crystal	space group	case	theory	remark	result	experiment
strontium hafnate	P4/mbm, No. 127	-	PBE	-	calculated smallest direct gap 3.878 eV	SrHfO3 (Pnma): band gap 6.1 eV (film, spectroscopic ellipsometry)
MnSeTe	P2_1/c, No. 14	+2.4% uniaxial strain along [001], other dimensions held	PBEsol	doubtful	energy relative to the unstrained cell 4.805 meV/atom	-
In3PAs2	Pmm2, No. 25	+2% biaxial strain in the (001) plane, other dimensions held	GFN1-xTB (tight binding)	-	energy relative to the unstrained cell 7.970 meV/atom; mean in-plane stress, positive in tension 2.223 GPa	-
HfSiC2	P6_3mc, No. 186	-	rev-vdW-DF2	-	formation energy -0.1 eV/atom	-
B2 AgGd	Pm-3m, No. 221	-	LDA	-	volume 23 Å³/atom	volume 24.11 Å³/atom (diffraction)
Pd2PtNi5	Cmmm, No. 65	-	MACE-MPA-0 (machine-learned potential)	without LO-TO splitting	highest zone-center phonon frequency 234 cm-1	-
Pt3NiTi2Si2	Pm, No. 6	-	PBE	-	mean distance from the Ti site to its first shell of neighbours 2.745 Å	-
In3Ga2AlP6	P3m1, No. 156	-	PET-OMat-S (machine-learned potential)	-	volume 24 Å³/atom	-
Sn2Ge2S7Se	P3m1	-	PET-OMat-S+D3(BJ) (machine-learned potential)	-	bulk modulus 40 GPa	-
Mo4STe7	Pm, No. 6	-	rev-vdW-DF2	-	lattice constant a 6.031 Å; lattice constant b 3.486 Å; lattice constant c 13.98 Å; density 7.396 g/cm³; mean distance to the nearest neighbour 2.651 Å; β of the conventional cell 90.09 °	-
hexagonal close-packed tantalum	-	-	PET-OMat-S (machine-learned potential)	-	volume 19 Å³/atom	Ta (P-421m): volume 18.44 Å³/atom (295 K, diffraction)
BaSe2	I4/mmm	-	PBE+D3	without LO-TO splitting	highest zone-center phonon frequency 260 cm-1	-
PtPd3SiGe3	Pm, No. 6	+2% biaxial strain in the (001) plane	MS2	-	density of states within about 0.2 eV of the Fermi level 0.256 states/eV per atom	-
SiGe	P6_3/mmc, No. 194	-	rSCAN	-	volume 18 Å³/atom	-
AuAlC2O6	R-3	-	MACE-MPA-0 (machine-learned potential)	doubtful: it relaxed to a cell whose proportions differ from the given one's by over 8%	elastic constant C11 196.6 GPa; elastic constant C12 87.21 GPa; elastic constant C13 72.17 GPa; elastic constant C33 82.78 GPa; elastic constant C44 -8.32 GPa	-
CuFCl	F-43m, No. 216	-	r2SCAN	-	volume 14 Å³/atom	-
Pd8GeSi7	Cm	-	SevenNet-0 (machine-learned potential)	doubtful: it relaxed to a cell whose proportions differ from the given one's by over 8%	formation energy -0.5 eV/atom	-
GePH6F	-	two-dimensional structure	PBE0@PBE	doubtful	electron affinity 2.0 eV	-
MoSi4C5	P3m1, No. 156	-	PBEsol	-	volume 11 Å³/atom	-
Cu2Ga2S3Se	C2, No. 5	-	PET-MAD-S 1.6+D3(BJ) (machine-learned potential)	without LO-TO splitting	highest zone-center phonon frequency 346 cm-1	-
TlCu2TaS4	Ama2, No. 40	+2.4% biaxial strain in the (001) plane	CHGNet 0.3.0 (machine-learned potential)	-	energy relative to the unstrained cell 2.178 meV/atom; mean in-plane stress, positive in tension 0.538 GPa	-
LiAgCuTe2	C2/m, No. 12	-	LDA	-	density of states within about 0.2 eV of the Fermi level 0.355 states/eV per atom	-
TaTiSi2	P2_1/m, No. 11	-	PBEsol	doubtful: it includes the strain energy of another functional's geometry	formation energy -0.7 eV/atom	-
fcc aluminum	-	-2.4% biaxial strain in the (110) plane	PBEsol	-	volume 16 Å³/atom	unstrained Al (Fm-3m): volume 16.41 Å³/atom (diffraction)